crystal; symmetry; system; functional; average volume per atom [Å³ per atom]; measured
rubidium copper oxide (RbCuO); I4/mmm; -; PBE+D3(BJ); 21.7; volume = 22.04 Å³/atom (diffraction)
rocksalt SrO; Fm-3m; -; DFT (PBE); 17.5; volume = 17.18 Å³/atom (diffraction)
Ga2Al3P2As3; Imm2; -2% biaxial strain in the (100) plane; DFT (PBE); 21.8; -
tin sulfide (SnS); Pnma; +1% axial strain in the [001] direction; SevenNet-l3i5 (machine-learned potential); 25.6; unstrained SnS (Pnma): volume = 24.54 Å³/atom (diffraction)
lutetium indium gallium selenide (Lu2InGaSe6); P-6m2; at 1.5 GPa; PET-OMAD-S+D3(BJ) (machine-learned potential); 24.9; -
zirconium aluminum nitride (Zr3AlN); Cmcm; -; revTPSS; 17.3; -
HfRh3 intermetallic; Pm-3m; -; DFT (PBEsol); 14.7; volume = 14.96 Å³/atom (diffraction)
tantalum carbide (TaC); P3m1; at 6 GPa; PET-MAD-S 1.6 (machine-learned potential); 13.6; TaC (Fm-3m) at ambient pressure: volume = 11.04 Å³/atom (diffraction)
ordered Hf0.5Zr0.5O2; Pc; -; DFT (PBEsol); 11.5; -
gold silver indium antimonide (AuAg7InSb); Pm; -; MACE-MPA-0 (machine-learned potential); 20.1; -
GaBP2; P3m1; +1% axial strain in the [0001] direction; DFT (PBE); 16.1; -
strontium aluminum tantalum oxide (Sr2AlTaO6); P4/mmm; at 6 GPa; MACE-MPA-0 (machine-learned potential); 12.0; -
Zn4Mg3S3Se4; Imm2; -4.5% biaxial strain parallel to (001); SevenNet-l3i5 (machine-learned potential); 22.6; -
α-AlLiO2; R-3m; -; LDA+U; 7.8; AlLiO2 (P41212): volume = 10.52 Å³/atom (diffraction)
lanthanum scandium aluminum oxide (LaScAl2O6); R32; -; DFT (PBE); 10.5; -
zirconium platinum sulfide (ZrPtS4); P2/m; +2% axial strain in the [001] direction; PBE+D3(BJ); 19.9; -
hafnium zirconium tungsten carbide (HfZrWC); P-6m2; -; PET-OMat-S (machine-learned potential); 16.5; -
ordered Ge0.5Si0.5O2; C2; +0.75% biaxial strain parallel to (001); PET-MAD-S 1.6 (machine-learned potential); 15.6; -
Ba3ZrTiSnO9; Amm2; -; DFT (PBE); 14.3; -
copper cadmium zinc oxide (Cu2CdZnO4); P4/mmm; -; DFT (PBEsol); 10.4; -
cubic WO3; -; -; DFT (r2SCAN); 13.7; WO3 (P21/c): volume = 13.24 Å³/atom (diffraction)
silver osmium calcium oxide (AgOsCa2O6); Fm-3m; -; WC; 13.4; -
ordered NiGe0.5Si0.5; Pmn21; +1% biaxial strain parallel to (010); PET-OMat-S (machine-learned potential); 13.0; -
Pb6S5Se; P-3m1; +4.5% biaxial strain parallel to (0001); CHGNet 0.3.0 (machine-learned potential); 28.1; -
ordered V3Ge0.5Si0.5; Pm-3; +1% axial strain in the [001] direction; DFT (PBE); 13.3; -
TiPtSi; F-43m; -0.5% uniaxial strain along [001]; DFT (PBE); 17.1; -
molybdenum nickel silicide (MoNiSi); F-43m; -; PET-OMat-S (machine-learned potential); 14.5; -
aluminum indium nitride (AlIn5N6); P31m; -; PET-MAD-S 1.6 (machine-learned potential); 14.6; -
ordered Si0.5Ge2.5N4; I-4; +1% biaxial strain parallel to (001); PET-OMAD-S (machine-learned potential); 11.1; -
magnesium cadmium mercury selenide (Mg3Cd4HgSe8); Pm; +2% biaxial strain parallel to (010); revPBE+D3; 27.7; -
titanium niobium oxide (TiNb3O8); Immm; -; DFT (PBEsol); 11.3; -
SnMg2SiO6; R3; -; DFT (r2SCAN); 9.9; -